First-principles data

Experimentally, undoped RbAuCl4 (layered ABX4 type, monoclinic, C2/c) has an optical gap of 2.37 eV (powder absorption spectroscopy).
Q: What does DD-RSH-CAM give for an O_i× center in monoclinic rubidium tetrachloroaurate (space group C2/c, no. 15) (calculated in a cell of 36 atoms)?
A: The calculated widest gap near the Fermi level is 4.633 eV and the calculated gap between filled and empty levels is 4.633 eV.

Experimentally, undoped AgInSe2 (I-42d) has a band gap of 1.18 eV.
Task: estimate the hybrid DFT (HSE06) result for a Ti_In center in rhombohedral silver indium selenide (space group R-3m, no. 166) (1 out of 7).
Answer: calculated widest gap near the Fermi level 0.218 eV and calculated gap between filled and empty levels 0.000 eV

Q: What does hybrid DFT (HSE06) give for a C_N center (5-fold site) in orthorhombic Ca2NbN3 (space group Cmc21, no. 36) (5.56% C-doped)?
A: The calculated widest gap near the Fermi level is 1.738 eV, the calculated gap between filled and empty levels is 1.612 eV, the net spin moment of the cell is 1 μB and the largest spin moment on one atom is 0.473 μB.

Experimentally, undoped Sr2Cu2ZnO2Se2 (I4/mmm) has a band gap of 2.2 eV.
Task: estimate the DFT (r2SCAN) result for an As_Se center in tetragonal Sr2Cu2ZnO2Se2 (space group I4/mmm, no. 139) (25% As-doped).
Answer: calculated widest gap near the Fermi level 1.164 eV and calculated gap between filled and empty levels 0.000 eV

Task: estimate the hybrid DFT (HSE06) result for a Hg_Cd center (site 2 of 2) in tetragonal ordered Mg0.375Cd0.375Zn0.25Se (space group P-4, no. 81) (1 out of 6).
Answer: calculated widest gap near the Fermi level 2.255 eV and calculated gap between filled and empty levels 2.255 eV

Task: estimate the HISS result for an O_i× center in tetragonal SrCu2B2O6 (space group I4/mcm, no. 140) (calculated in a cell of 44 atoms) (remark: not the ground state; doubtful: the moment doesn't fit the electron count, so bands are partly filled on this k-mesh).
Answer: calculated widest gap near the Fermi level 1.681 eV, calculated gap between filled and empty levels 0.000 eV, net spin moment of the cell 7 μB and largest spin moment on one atom 0.805 μB

Task: estimate the DFT (LDA) result for Ba5Bi2O2 (space group C2/m).
Answer: calculated widest gap near the Fermi level 0.837 eV and calculated gap between filled and empty levels 0.837 eV

Q: What does DFT (PBEsol) give for a Ti_Fe center in monoclinic LiFeW2O8 (space group C2/c, no. 15) (1 out of 4) (remark: not the ground state)?
A: The calculated widest gap near the Fermi level is 0.733 eV and the calculated gap between filled and empty levels is 0.000 eV.

Experimentally, undoped Cu2ZnSnSe4 (I-4) has a band gap of 1.0 eV (direct).
Q: What does hybrid DFT (HSE06) give for a Cd_Cu center in stannite CZTSe (1 out of 8) (remark: doubtful)?
A: The calculated widest gap near the Fermi level is 0.425 eV.

Task: estimate the DD-RSH-CAM result for a neutral F interstitial in BaCoSe2O8 (space group R-3) (36-atom cell) (remark: doubtful).
Answer: calculated widest gap near the Fermi level 4.637 eV

Task: estimate the DD-PBE0 result for a Mn_Al center (site 2 of 3) in monoclinic Ga5Al3N7P (space group Cm, no. 8) (1 out of 6) (remark: doubtful: the moment doesn't fit the electron count, so bands are partly filled on this k-mesh).
Answer: calculated widest gap near the Fermi level 0.976 eV, calculated gap between filled and empty levels 0.000 eV, net spin moment of the cell 5 μB and largest spin moment on one atom 4.350 μB

Q: What does HSE06+D3(BJ) give for a Cl_S center (site 6 of 8) in monoclinic MoReS4 (space group Pm, no. 6) (1 out of 16)?
A: The calculated widest gap near the Fermi level is 0.269 eV and the calculated gap between filled and empty levels is 0.000 eV.

Experiment gives CuAlSnSe4 (tetragonal) a band gap of 1.9 eV.
Task: estimate the r2SCAN+D3(BJ)-ATM result for CuAlSnSe4 (space group I-4).
Answer: calculated widest gap near the Fermi level 0.953 eV and calculated gap between filled and empty levels 0.953 eV

In experiments on AgAlTe2 (I-42d), the band gap is 2.27 eV (chalcopyrite, 300 K).
Q: What does hybrid DFT (HSE06) give for AgAlTe2 (space group I-42d)?
A: The calculated widest gap near the Fermi level is 2.113 eV and the calculated gap between filled and empty levels is 2.113 eV.

Q: What does hybrid DFT (HSE06) give for monoclinic K2Li2ThS4 (space group C2/m, no. 12)?
A: The calculated widest gap near the Fermi level is 3.531 eV and the calculated gap between filled and empty levels is 3.531 eV.

Task: estimate the DFT (r2SCAN) result for S substituting for O (site 1 of 2) in CaCu2O4 (space group Pmna) (12.5% S).
Answer: calculated widest gap near the Fermi level 0.892 eV and calculated gap between filled and empty levels 0.892 eV